Simulation summary

Al₄SnGeTe₂ (space group I4̄, no. 82) (+1.2% uniaxial strain parallel to [110]) was studied in r²SCAN, where its harmonic average of the effective mass of holes over crystal directions equals 0.225 m₀, its strain energy equals 0.958 meV/atom and its uniaxial stress σ (positive in tension) equals 0.919 GPa. zinc metastannate (ZnSnO₃) (space group I4/mcm, no. 140) was studied in SevenNet-0 (machine-learned potential), where its softest optical mode frequency at q = 0 (negative if unstable) equals -286.4 cm-1. Li₂MnSiSe₄ (space group I4̄2m, no. 121) (under biaxial strain of +2.25% in the (001) plane, other dimensions fixed) was studied in HSE, where its net magnetic moment μ equals 0.62 μ_B/atom. Within GGA-PBEsol, Sr₂ZrSnO₆ (space group P4/mmm, no. 123) is found to have a strong optical absorption onset E_onset at 10 μm⁻¹ of 4.471 eV, a reflectance R at λ = 589 nm of 13.88 %, an index of refraction at 589 nm of 2.188, an Im(ñ) at 589 nm of 0.000, an index of refraction at 193 nm of 2.215 and an Im(ñ) at 193 nm of 1.372. Sc2Cu6Ge (space group C2/m) (-1.5% uniaxial strain along [100]) was studied in MACE-MPA-0 (machine-learned potential), where its mean atomic volume equals 14.7 Å³/atom. Within GFN1-xTB (tight binding), epsilon-Ti2N (space group P42/mnm) is found to have a mean atomic volume of 12.3 Å³/atom. In the lab, Ti2N (P42/mnm) shows a volume of 12.37 Å³/atom (diffraction). BiAs₇S₁₂ (space group Pm, no. 6) (under biaxial strain of +1.6% in the (010) plane, other dimensions fixed) was studied in B3PW91, where its calculated bandgap energy equals 2.05 eV. BaRh₃Zn₂ (space group P6/mmm, no. 191) (-1.2% biaxial strain parallel to (0001)) was studied in HSE, where its mean atomic volume equals 17.9 Å³/atom.